Computed values

hybrid DFT (HSE06) gives BiAgGeTe3 (P21/m) a theoretical least direct gap of 0.57 eV and a theoretical band gap with spin-orbit coupling of 0.00 eV. hybrid DFT (HSE06) gives CsGeVF6 (P1) a theoretical least direct gap of 3.80 eV. hybrid DFT (HSE06) predicts that perovskite ScNdO3 (remark: 4f levels left out) has a theoretical least direct gap of 6.15 eV. Experimentally, ScNdO3 (Pnma) has an optical gap of 5.52 eV (extrapolated as a direct edge, at an unstated temperature, by spectroscopic ellipsometry, on a film). hybrid DFT (HSE06) gives In3(PO4)2 (I-43d) a theoretical least direct gap of 4.48 eV and a theoretical band gap with spin-orbit coupling of 4.48 eV. hybrid DFT (HSE06) predicts that LuAlO3 (Pnma) has a theoretical least direct gap of 7.76 eV and a theoretical band gap with spin-orbit coupling of 7.71 eV. GW (G0W0 from r2SCAN) predicts that Mg2B24C (P-4n2) has a theoretical least direct gap of 3.59 eV, a quasiparticle weight at valence top of 0.80 and a quasiparticle weight at conduction bottom of 0.81. hybrid DFT (HSE06) gives RhZnLa2O6 (P21/c) a theoretical least direct gap of 1.55 eV. DFT (r2SCAN) gives K5HF4 (R-3m) a theoretical least direct gap of 4.93 eV. hybrid DFT (HSE06) predicts that TcCuBr6 (C2/m) has a theoretical least direct gap of 1.45 eV. hybrid DFT (HSE06) gives Np2ONS (P3m1) a theoretical least direct gap of 1.25 eV. DFT (r2SCAN) gives Al4CaS7 (Pmn21) a theoretical least direct gap of 4.00 eV. r2SCAN+rVV10 predicts that PbBaNa2Br6 (R3) has a theoretical least direct gap of 4.28 eV and a theoretical band gap with spin-orbit coupling of 3.43 eV.